Computed values

At the r²SCAN+U+rVV10 level, Ni(NO3)2 in P3221 shows an atomic volume of 16.9 Å^3/atom. Experiment gives Ni(NO3)2 (Pa-3) a volume of 10.85 Å³/atom (diffraction).
At the r²SCAN level, niobium monotelluride (NbTe) in P63/m shows an atomic volume of 30.7 Å^3/atom.